DFT results

r²SCAN+rVV10 on a learned potential's paths predicts that $\mathrm{Cd_{i}}$ diffusion in hexagonal CdS (ion charge: 2, path: the easiest) has a migration energy of 0.47 eV. r²SCAN+rVV10 gives Ca$_2$ZnO$_2$Br$_2$ in #139 a layer exfoliation energy of 18.6 meV/Å², a layer exfoliation energy (ΔE$_{exf}$) of 42 meV atom⁻¹, a monolayer ionization energy of 4.78 eV and a monolayer electron affinity χ of 2.17 eV. r2SCAN gives a Te–Te defect pair (TeAs–TeAs) in cubic AlAs a binding energy of the complex (positive if bound) for ($\mathrm{Te_{As}}$-$\mathrm{Te_{As}}$)$^{••}$ formed from $\mathrm{Te_{As}}^{•}$ + $\mathrm{Te_{As}}^{•}$ of -0.36 eV. r²SCAN+rVV10 gives the (110) surface of zinc-blende GaSb in F-43m (ending in GaSb over GaSb, from the bulk band edges) an E$_{vac}$ − E$_{VBM}$ of 4.65 eV. Measurements on it find an ionisation energy of 4.91 eV ((110) face). DD-RSH-CAM gives a substitutional N impurity at the O site (NO) in monoclinic double perovskite Sr$_2$CaMoO$_6$ (Wyckoff position 4e at (0.36, 0.23, 0.05)) (remark: further charges may be stable) an E(3+/2+) - E$_{VBM}$ of 1.98 eV, an E$_{CBM}$ - E(3+/2+) of 2.99 eV, an E(2+/−) - E$_{VBM}$ of 3.03 eV and an E$_{CBM}$ - E(2+/−) of 1.94 eV. r2SCAN gives BaAl$_4$ (101) in #139 (Al-terminated, with Al and Al beneath and, on the other side, Ba-terminated, with Al beneath) an average surface energy of 0.95 J m-2 and a half the trace of the mean surface stress tensor (tensile positive) of 1.0 N/m. r2SCAN predicts that the (001) surface of Zr3N4 in Pnma (ending in N over N, Zr and Zr, from the bulk band edges) has a conduction band minimum below the vacuum level of 4.14 eV. DD-RSH-CAM predicts that a substitutional C impurity at the N site (CN) in BaSi$_2$O$_2$N$_2$ in #60 has an E(+/0) - E$_{VBM}$ of 1.35 eV, an E$_{CBM}$ - E(+/0) of 4.44 eV, an E(0/−) - E$_{VBM}$ of 3.20 eV and an E$_{CBM}$ - E(0/−) of 2.59 eV.